DFT results

β-Ta in P42/mnm, (310) surface | DFT (PBEsol) | γ<sub>surf</sub> 2.81 J m-2; vs expt.: Ta (bcc, Im-3m): mean surface energy = 2.8 J/m²
AcAg in Pm-3m, (321)-oriented surface | r2SCAN meta-GGA | γ<sub>surf</sub> 0.78 J m-2
spinel zinc gallate | DD-r²SCANH with spin-orbit coupling | theoretical E<sub>gap</sub> 5.64 eV
HfMo<sub>31</sub>S<sub>64</sub> in P-6m2 | HSE06 hybrid DFT | theoretical E<sub>gap</sub> 0.20 eV
MgHf<sub>3</sub>N<sub>4</sub> in Pm-3m | r2SCAN meta-GGA | volumetric mass density 11.33 g/cm^3 | decomposition energy ΔE<sub>d</sub> (compound minus competing phases) -18 meV/atom | crystal binding energy relative to isolated atoms 6.82 eV atom⁻¹ | total density of states (TDOS) at E<sub>F</sub> 0.14 per eV per atom
Ca<sub>2</sub>Pd<sub>5</sub>As<sub>2</sub> in P4/mmm, (001)-oriented surface | the study of adsorption in the RPA (on RPBE's orbitals and structures) | ΔE<sub>RPA</sub> (top − best non-top site) for H adsorption 0.37 eV
Cd3O2S in Cc, (010) surface | r2SCAN meta-GGA | E<sub>vac</sub> − E<sub>VBM</sub> 6.24 eV
ZnIn<sub>2</sub>PbP<sub>4</sub> in I-42m, (110)-oriented surface | r2SCAN meta-GGA | γ<sub>surf</sub> 0.71 J m-2
platinum(IV) sulfide in P-3m1, F<sub>i</sub> | r²SCAN+rVV10, against HSE06's band edges (remark: relaxed again to a c axis 8% longer than its try's) | depth of the donor charge transition level from the CBM 0.55 eV | defect acceptor level above the valence band edge 0.67 eV | energy separation between the deepest defect level and the nearest band edge 0.55 eV
TlInS2-III in P63/mmc | HSE06 hybrid DFT | theoretical E<sub>gap</sub> 0.97 eV; vs expt.: TlInS2 (layered, C2/c): band gap = 2.28 eV (fundamental absorption edge)
HfTi<sub>2</sub>N<sub>2</sub> in Immm, (011)-oriented surface, slab: large | r2SCAN meta-GGA | meta-GGA (r2SCAN) adsorption energy for *F -3.24 eV
Y<sub>3</sub>Zr<sub>2</sub>N<sub>4</sub> in P-3m1, (0001)-oriented surface | r2SCAN meta-GGA | work function φ 3.54 eV
Ba<sub>4</sub>Zr<sub>3</sub>TiO<sub>12</sub> in I4mm, (001)-oriented surface | r2SCAN meta-GGA | γ<sub>surf</sub> 1.15 J m-2
CsAu<sub>2</sub>Bi<sub>2</sub> in P2<sub>1</sub>/m | r²SCAN+rVV10 | volumetric mass density 10.62 g/cm^3 | decomposition energy ΔE<sub>d</sub> (compound minus competing phases) 36 meV/atom | crystal binding energy relative to isolated atoms 2.89 eV atom⁻¹ | total density of states (TDOS) at E<sub>F</sub> 0.49 per eV per atom
Sr<sub>2</sub>PaO<sub>4</sub> in Pbam | HSE06 hybrid DFT | theoretical minimum vertical gap between the valence and conduction bands 1.16 eV
AgScTe<sub>2</sub> in P-42<sub>1</sub>m | r²SCAN+rVV10 | shear modulus μ 25 GPa | E 64 GPa
BiIn<sub>28</sub>Ga<sub>3</sub>O<sub>48</sub> in P-1, (-111)-oriented surface | r2SCAN meta-GGA | γ<sub>surf</sub> 0.96 J m-2
Sc<sub>3</sub>MgPt<sub>2</sub> in P-3m1 | r2SCAN meta-GGA | volumetric mass density 8.05 g/cm^3 | decomposition energy ΔE<sub>d</sub> (compound minus competing phases) 46 meV/atom | crystal binding energy relative to isolated atoms 5.15 eV atom⁻¹ | total density of states (TDOS) at E<sub>F</sub> 0.60 per eV per atom
rock-salt gallium(III) nitride in Fm-3m, (210)-oriented surface | r2SCAN meta-GGA | γ<sub>surf</sub> 1.36 J m-2
NaSmO2 in R-3m | HSE06 hybrid DFT (remark: 4f levels left out) | theoretical E<sub>gap</sub> 5.67 eV
BiInO4 in Cmmm | the study of doping limits (r²SCAN+rVV10, against HSE06's band edges) | E<sub>C</sub> − E<sub>F</sub> at the n-type doping limit -1.80 eV | p-type Fermi-level pinning energy above the valence-band maximum 1.57 eV
Dy3Ag6Sn5 in Immm, (011) surface | RPBE | ΔE_H (RPBE) -0.21 eV | ΔE<sub>ads</sub>(OH) at the RPBE level -1.37 eV | RPBE ΔΔE_ads (H − OH) 1.16 eV
HfCuGe in I4/mmm | a learned potential, on slabs that it relaxed and DFT didn't | weighted surface energy ⟨γ⟩ from the Wulff construction (slabs optimised with an ML potential, not with DFT) 1.85 J m-2 | area fraction of the dominant facet family in the Wulff shape (MLIP-relaxed slabs, no DFT relaxation) 75.9 % | flatness of the equilibrium crystal shape from slabs relaxed with a machine-learning potential rather than DFT 1 | elongation of the equilibrium crystal shape from slabs relaxed with a machine-learned potential rather than DFT 1.03 | sphericity Ψ of the Wulff construction from slabs optimized with a machine-learned interatomic potential and not with DFT 0.89
La<sub>4</sub>O in Pm-3m | r²SCAN+rVV10 | magnetic moment per atom 0.08 μB/atom
Zr4N3 in C2/m, interstitial He | r2SCAN meta-GGA | binding energy of a single interstitial He atom -2.79 eV | relaxation volume of one He interstitial 4.8 Å^3 | ΔM<sub>tot</sub> of the cell on adding one He atom 0.00 μB
La<sub>3</sub>AsO in Pm-3m | r²SCAN+rVV10 | magnetic moment per atom 0.00 μB/atom
palmierite-type strontium orthovanadate, (10-11)-oriented surface | r2SCAN meta-GGA | H<sub>2</sub> adsorption energy ΔE<sub>ads</sub> in the molecular state from r2SCAN -0.09 eV
MgAl<sub>2</sub>Te<sub>2</sub>S<sub>2</sub> in R-3m | HSE06+D3 | formation enthalpy -1.00 eV atom⁻¹
Y<sub>5</sub>HfN<sub>6</sub> in C2/m | r²SCAN+rVV10 | volumetric mass density 7.04 g/cm^3 | decomposition energy ΔE<sub>d</sub> (compound minus competing phases) -14 meV/atom | crystal binding energy relative to isolated atoms 6.82 eV atom⁻¹ | total density of states (TDOS) at E<sub>F</sub> 0.12 per eV per atom
ZrCuGa in P6<sub>3</sub>/mmc, (10-13)-oriented surface | r2SCAN meta-GGA | work function φ 3.77 eV
PdGa<sub>8</sub>Ge<sub>3</sub>Br<sub>32</sub> in C2/m | rev-vdW-DF2 | cell volume per atom 31.9 Å³/atom
Ca<sub>10</sub>Pb<sub>3</sub>Bi<sub>3</sub> in P-62m, (30-34)-oriented surface | r²SCAN+rVV10 | work function φ 3.47 eV